[DFT-r2SCAN] Ag2Pd9Pt in P4/mmm, No. 123: unit-cell edge length a = 3.922 Å, cell parameter along the c axis = 11.92 Å
[DFT-r2SCAN] HfW2Fe9 in R-3m, neutral Fe vacancy (6-fold site), 36-atom cell, from the pure elements: formation enthalpy = 1.81 eV
[PET-MAD-S 1.6 (machine-learned potential)] Pb3S2Se3Sn2 in R3m, No. 160 (remark: without LO-TO splitting): highest-frequency Γ mode without LO–TO splitting = 240 cm-1
[DFT-HSE06] Bi2Br9Cs3 perovskite, Cl-for-Br substitution (next to 1 Bi), substituted fraction x = 1/18 (remark: doubtful: the cells may differ in a second way, such as a distortion that only some of them made, so their differences needn't come from the stated change): computed largest energy gap near the Fermi level = 3.387 eV, computed HOMO-LUMO gap = 3.387 eV [measured: Bi2Br9Cs3 (P-3m1): optical gap 2.84 eV (at the exciton peak, at room temperature, by spectroscopic ellipsometry, on a single crystal)]
[DFT-PBEsol] VNbO4 in Pbcn, (010) surface, 11.5 Å film: magnetic moment = 0.33 Bohr magnetons per atom
[HSE12s] ZrNiCuAl in F-43m, (110) surface, 8.6 Å film: work function φ = 3.89 eV
[r2SCAN+rVV10+SOC] ClHLu in R-3m, No. 166, nanosheet, layer number N = 1 (remark: doubtful): work function φ = 3.06 eV
[DFT-HSE06] ordered Ba0.875Sr0.125S in P-6m2, No. 187: computed energy band gap = 2.86 eV